First-principles data

According to PET-OMAD-S (machine-learned potential), TiNbC$_2$ in P4/mmm, no. 123 has a cell volume per atom of 10.5 A^3/atom.
At the DFT (r2SCAN) level, WMoS$_2$Se$_2$ in P$\bar{6}$m2, no. 187 shows an average electron effective mass of 0.50 m_e.
At the WC level, PtAu in Pm$\bar{3}$m, no. 221 (remark: doubtful: it includes the strain energy of another functional's geometry) shows an energy per atom referenced to the P$\bar{6}$m2 structure of 73.88 meV per atom.
At the DFT (r2SCAN) level, an ultrathin sheet of GeBi$_2$Te$_4$ (remark: doubtful) shows an E$_{vac}$ − E$_{VBM}$ of 4.75 eV.
At the RPBE level, cuprite cuprous oxide shows a cell volume per atom of 13.7 A^3/atom. When Cu2O (Pn-3m) is measured, the volume is 12.96 Å³/atom (diffraction).
According to PET-OMAD-S (machine-learned potential), HT-lithium cobalt oxide (uniaxial strain ε = +1% along [0001]) has an E(ε) − E(0) of 0.522 meV per atom and a uniaxial stress (tension positive) of 2.158 GPa.
At the SevenNet-0 (machine-learned potential) level, Co$_3$Fe$_2$Ni$_5$ in P4/mmm, no. 123 (remark: without LO-TO splitting) shows a highest optical phonon frequency at Γ of 281 cm^-1.
At the DFT (LDA) level, AgIn in P3m1 (+2.4% biaxial strain in the (0001) plane, other dimensions held) (remark: doubtful: the k-mesh, or the interpolation on it, may be too coarse) shows a near-Fermi-level density of states (DOS, window half-width ≈ 0.2 eV) of 0.358 states/eV per atom.
At the DFT (r2SCAN) level, VPt$_2$Si$_3$ in Pmc2$_1$, no. 26 (+2.4% equibiaxial strain in (001)) shows a cell volume per atom of 14.8 A^3/atom.
At the GW (G0W0@PBEsol) level, SnO2 in I41/amd (on the lattice of TiO2) shows a calculated band-gap energy of 5.54 eV. Experimentally, unstrained SnO2 (tetragonal, P42/mnm) has a band gap of 3.6 eV.
At the DFT (r2SCAN) level, Ba$_2$SrTi$_3$O$_9$ in Cm, no. 8 shows a minimum distance from Sr to its nearest neighbors of 2.707 Å and a longest Sr bond length in the first coordination shell of 2.930 Å.
According to DFT (LDA), Y2InGaSe6 in P-6m2 has a cell volume per atom of 26.3 A^3/atom.